In experiments on unstrained Ni3Sn (P63/mmc), the band gap is 0 eV (a metal, no gap). We ran HSE06 hybrid DFT on hexagonal Ni₃Sn (under uniaxial strain of -1.2% in the [1-100] direction) and found that its computed band-gap energy is 0.00 eV. When AgAsBaSe₃ (P2₁/m) is calculated with r²SCAN+SOC, the computed band-gap energy is 0.24 eV. We ran BLYP on GeLuNO₂ (Imma) and found that its computed band-gap energy is 1.46 eV. We ran EV93 on Ag₂AlGaS₃Te (P1) and found that its computed band-gap energy is 1.80 eV. We ran DD-r²SCANH+SOC on Cl₂HIn (R-3m) and found that its computed band-gap energy is 5.04 eV. As measured, CuNiO2 (phase not stated) has a band gap of 2.4 eV (sol-gel film on p-Si). We ran HSE06 hybrid DFT on CuNiO₂ (C2/m) (remark: doubtful: it relaxed to a cell whose proportions differ from the given one's by over 8%) and found that its computed band-gap energy is 0.86 eV. When PtCuZn4 (C2/m) is calculated with HSE06 hybrid DFT, the computed band-gap energy is 0.00 eV. We ran DFT-LDA on BaGeSrZn (Amm2) (constrained to the BaSrSnGe lattice) and found that its computed band-gap energy is 0.00 eV. Experiment gives unstrained C (diamond, Fd-3m) a band gap of 5.3 eV (300 K). When C (carbon) (Fd-3m) (+4.5% [110]/[001] shear strain) is calculated with DD-r²SCANH, the computed band-gap energy is 5.38 eV. When CuGaSe2 (I-42d) is measured, the band gap is 1.7 eV (experimental value quoted from Samanta). We ran DFT-LDA on CuGaSe₂ (copper gallium diselenide) (P3m1) and found that its computed band-gap energy is 0.00 eV. We ran EV93 on LiPSe₄Zn (I-4) and found that its computed band-gap energy is 2.09 eV. We ran HISS on CaCdGa3 (F222) and found that its computed band-gap energy is 0.00 eV. When C₃Ge₅ (Cm) (+2% (001) biaxial strain) is calculated with GFN1-xTB (tight binding), the computed band-gap energy is 0.00 eV. We ran r²SCAN+D3(BJ) on Cd₆SSe₅ (P3m1) and found that its computed band-gap energy is 1.15 eV. When Al₅Ga₂P₇ (Imm2) is calculated with HSE06 hybrid DFT, the computed band-gap energy is 2.21 eV. When AlCOSc (P6₃mc) (under uniaxial strain of +1.6% in the [1-100] direction) is calculated with HSE06 hybrid DFT, the computed band-gap energy is 2.14 eV. When Ge₂MoSb₂Zr (P4mm) is calculated with HISS, the computed band-gap energy is 0.00 eV. When Al₄Cu₃Ru (P4/mmm) is calculated with HISS, the computed band-gap energy is 0.00 eV. When NiGe₂ (nickel digermanide) (Pnnm) (constrained to the PtGe₂ lattice) is calculated with HSE06 hybrid DFT, the computed band-gap energy is 0.00 eV. We ran HSE06 hybrid DFT on Ag₆AlIn (P4/mmm) and found that its computed band-gap energy is 0.00 eV. When Li2SrPbSb2 (P-3m1) is calculated with HSE06 hybrid DFT, the computed band-gap energy is 0.94 eV. We ran BLYP on Ir₃Mo (Pm-3m) and found that its computed band-gap energy is 0.00 eV. When Hf₂S₂SeTe (P3m1) is calculated with HSE06 hybrid DFT, the computed band-gap energy is 0.00 eV. We ran mBEEF on CPbV₂ (P6₃/mmc) (constrained to the V₂CSn lattice) and found that its computed band-gap energy is 0.00 eV. When Rb2AgZrOF5 (I4mm) is calculated with sX-LDA, the computed band-gap energy is 4.74 eV. We ran r²SCAN-L on Al₄As₃In₂N₃ (P3m1) and found that its computed band-gap energy is 0.00 eV. Measurements on CdGa2O4 (Fd-3m) find a band gap of 3.5 eV (powder, diffuse reflectance). We ran HSE06 hybrid DFT on spinel cadmium gallate and found that its computed band-gap energy is 3.36 eV. When BaTe (barium telluride) (P6₃/mmc) (pressurized to 1.5 GPa) is calculated with HSE06 hybrid DFT, the computed band-gap energy is 2.42 eV. When Mo₄ScTi (F-43m) (constrained to the ScHfMo₄ lattice) is calculated with HSE06 hybrid DFT, the computed band-gap energy is 0.00 eV. We ran HSE06 hybrid DFT on Hg₃Se₄Zn (R3m) (-1% (11-20) biaxial strain) and found that its computed band-gap energy is 0.20 eV. We ran r2SCAN meta-GGA on Al₃Co₂Mn (P4/mmm) (remark: doubtful) and found that its computed band-gap energy is 0.00 eV. We ran HSE06 hybrid DFT on Cd₂Cs₂Li₂SeTe₃ (C2) and found that its computed band-gap energy is 2.37 eV.